Calculated properties

Q: What does SOGGA give for L12 Ni<sub>3</sub>Al?
A: The density of states within about 0.2 eV of the Fermi level is 0.901 states/eV per atom, the mean Fermi velocity is 2.376 10⁵ m/s, the spin polarisation near the Fermi level is -38.19 % and the largest spin moment on one atom is 0.246 μB.
In experiments on Ni3Al (Pm-3m), the ordered moment is 0.075 μB (cubic Cu3Au type (L1_2), for Ni, magnetisation).

Q: What does r2SCAN give for Ti<sub>2</sub>Au<sub>2</sub>Cu<sub>2</sub>InAl (space group P-4m2, tetragonal)?
A: The density of states within about 0.2 eV of the Fermi level is 0.452 states/eV per atom.

Q: What does LDA give for FeAg2Cu (space group P4/mmm)?
A: The density of states within about 0.2 eV of the Fermi level is 0.669 states/eV per atom, the mean Fermi velocity is 4.403 10⁵ m/s, the spin polarisation near the Fermi level is -54.67 % and the largest spin moment on one atom is 2.724 μB.

Task: estimate the r2SCAN result for Ta2V3Cr (space group R-3m).
Answer: density of states within about 0.2 eV of the Fermi level 0.616 states/eV per atom

Q: What does GAM give for CaAu<sub>2</sub>In (space group P4/mmm, tetragonal)?
A: The density of states within about 0.2 eV of the Fermi level is 0.378 states/eV per atom, the mean Fermi velocity is 8.752 10⁵ m/s, the shear modulus (Hill average) is 23.58 GPa, the Young's modulus (Hill average) is 60.21 GPa, the elastic constant C11 is 76.32 GPa and the elastic constant C12 is 19.49 GPa.

Q: What does PBEsol give for ordered InP<sub>0.25</sub>Sb<sub>0.75</sub> (space group P3m1, trigonal) (on the lattice of In4AsSb3)?
A: The density of states within about 0.2 eV of the Fermi level is 0.059 states/eV per atom.

Task: estimate the HSE12s result for LaLiZn<sub>2</sub>Al (space group Imm2, orthorhombic).
Answer: density of states within about 0.2 eV of the Fermi level 0.664 states/eV per atom

Task: estimate the r2SCAN result for MoV2C2 (space group R-3m).
Answer: density of states within about 0.2 eV of the Fermi level 0.715 states/eV per atom, Drude plasma energy (mean over directions) 5.583 eV, Drude plasma energy (in the basal plane) 5.468 eV, Drude plasma energy (along c) 5.807 eV, resistivity times mean free path, ρλ (mean over directions) 6.838 10⁻¹⁶ Ω m² and resistivity times mean free path, ρλ (in the basal plane) 7.041 10⁻¹⁶ Ω m²

Task: estimate the HISS result for Ca<sub>2</sub>Cu (space group I4/mmm, tetragonal) (remark: doubtful).
Answer: density of states within about 0.2 eV of the Fermi level 0.731 states/eV per atom

Q: What does r2SCAN+rVV10+SOC give for PdNiSi<sub>2</sub> (space group Pmm2, orthorhombic)?
A: The density of states within about 0.2 eV of the Fermi level is 0.265 states/eV per atom and the mean Fermi velocity is 6.513 10⁵ m/s.

Task: estimate the PBEsol result for Al<sub>3</sub>PBi<sub>2</sub> (space group P3m1, trigonal) (on the lattice of Al3PSb2).
Answer: density of states within about 0.2 eV of the Fermi level 0.061 states/eV per atom

Q: What does PBEsol give for InYScAl (space group F-43m)?
A: The density of states within about 0.2 eV of the Fermi level is 0.480 states/eV per atom, the mean Fermi velocity is 3.350 10⁵ m/s, the shear modulus (Hill average) is 27.28 GPa, the Young's modulus (Hill average) is 72.58 GPa, the elastic constant C11 is 80.37 GPa and the elastic constant C12 is 66.91 GPa.

Task: estimate the PBEsol result for Zr<sub>2</sub>N (space group P4<sub>2</sub>/mnm, tetragonal).
Answer: density of states within about 0.2 eV of the Fermi level 0.506 states/eV per atom, shear modulus (Hill average) 85.38 GPa, Young's modulus (Hill average) 222.5 GPa, elastic constant C11 244.1 GPa, elastic constant C12 201.2 GPa and elastic constant C13 106.3 GPa

Task: estimate the LDA result for TiAuZn4 (space group P6/mmm).
Answer: density of states within about 0.2 eV of the Fermi level 0.487 states/eV per atom

Q: What does HSE06 give for Sr<sub>2</sub>RuGa (space group R3m, rhombohedral) (+1.5% biaxial strain in the (0001) plane)?
A: The density of states within about 0.2 eV of the Fermi level is 0.642 states/eV per atom, the mean Fermi velocity is 4.854 10⁵ m/s, the energy relative to the unstrained cell is 5.389 meV/atom and the mean in-plane stress, positive in tension is 1.575 GPa.

Task: estimate the rVV10+SOC result for SnSTe (space group P3m1, trigonal).
Answer: density of states within about 0.2 eV of the Fermi level 0.428 states/eV per atom

Task: estimate the PBEsol result for Sc<sub>2</sub>TaRu<sub>3</sub>Si<sub>3</sub> (space group Amm2, orthorhombic).
Answer: density of states within about 0.2 eV of the Fermi level 0.419 states/eV per atom, shear modulus (Hill average) 105.7 GPa, Young's modulus (Hill average) 269.3 GPa, Poisson's ratio (Hill average) 0.274, longitudinal speed of sound in a polycrystal 6.448 km/s and transverse speed of sound in a polycrystal 3.596 km/s

Task: estimate the WC result for Ti<sub>5</sub>Ni<sub>3</sub> (space group P4/mmm, tetragonal) (on the lattice of Ti5Ir3).
Answer: density of states within about 0.2 eV of the Fermi level 1.150 states/eV per atom

Q: What does HSE06 give for zinc-blende CoN (at 6 GPa)?
A: The density of states within about 0.2 eV of the Fermi level is 0.578 states/eV per atom and the mean Fermi velocity is 5.971 10⁵ m/s.

Task: estimate the r2SCAN result for Sc3Ag2Zn (space group P4/mmm) (on the lattice of Sc3Ni2Zn).
Answer: density of states within about 0.2 eV of the Fermi level 0.684 states/eV per atom

Q: What does HSE06 give for Ti2VC2 (space group R-3m)?
A: The density of states within about 0.2 eV of the Fermi level is 0.499 states/eV per atom, the elastic constant C11 is 428.2 GPa, the elastic constant C12 is 93.50 GPa, the elastic constant C13 is 68.93 GPa, the elastic constant C33 is 370.0 GPa and the elastic constant C44 is -225.2 GPa.

Q: What does LDA give for Hf<sub>2</sub>GeN (space group P6<sub>3</sub>/mmc, hexagonal) (+2.4% biaxial strain in the (0001) plane)?
A: The density of states within about 0.2 eV of the Fermi level is 0.382 states/eV per atom and the mean in-plane stress, positive in tension is 5.072 GPa.

Q: What does PBEsol give for BaCuO<sub>2</sub> (space group Cmcm, orthorhombic)?
A: The density of states within about 0.2 eV of the Fermi level is 0.169 states/eV per atom, the spin polarisation near the Fermi level is -42.35 % and the largest spin moment on one atom is 0.492 μB.

Q: What does HSE06 give for MgLaNi<sub>2</sub>Ge<sub>2</sub> (space group P-3m1, trigonal)?
A: The density of states within about 0.2 eV of the Fermi level is 0.471 states/eV per atom.

Task: estimate the PBEsol result for ordered Sn<sub>0.2</sub>Si<sub>0.8</sub> (space group C2/m, monoclinic) (on the lattice of GeSi4).
Answer: density of states within about 0.2 eV of the Fermi level 0.045 states/eV per atom

Task: estimate the HSE06 result for WRh3 (space group Pm-3m).
Answer: density of states within about 0.2 eV of the Fermi level 0.522 states/eV per atom and mean Fermi velocity 4.961 10⁵ m/s

Q: What does OFR2 give for NbO (space group Pm-3m, cubic) (-1% uniaxial strain along [111])?
A: The density of states within about 0.2 eV of the Fermi level is 0.360 states/eV per atom, the energy relative to the unstrained cell is 1.197 meV/atom and the uniaxial stress, positive in tension is -3.048 GPa.

Task: estimate the HSE06 result for GeSiCSn (space group P3m1, trigonal).
Answer: density of states within about 0.2 eV of the Fermi level 0.016 states/eV per atom

Q: What does rSCAN give for YCr<sub>2</sub>Ga<sub>2</sub>C (space group P4/mmm, tetragonal)?
A: The density of states within about 0.2 eV of the Fermi level is 0.277 states/eV per atom, the spin polarisation near the Fermi level is 9.76 % and the largest spin moment on one atom is 2.064 μB.

Q: What does SOGGA give for SnGe<sub>4</sub>C (space group I-4m2, tetragonal) (at 1 GPa)?
A: The density of states within about 0.2 eV of the Fermi level is 0.254 states/eV per atom.

Q: What does mBEEF give for HfSeTe (space group P3m1, trigonal) (+3.6% uniaxial strain along [11-20], other dimensions held)?
A: The density of states within about 0.2 eV of the Fermi level is 0.163 states/eV per atom.

Task: estimate the HSE06 result for HfAu (space group P4/nmm, tetragonal).
Answer: density of states within about 0.2 eV of the Fermi level 0.400 states/eV per atom and mean Fermi velocity 5.982 10⁵ m/s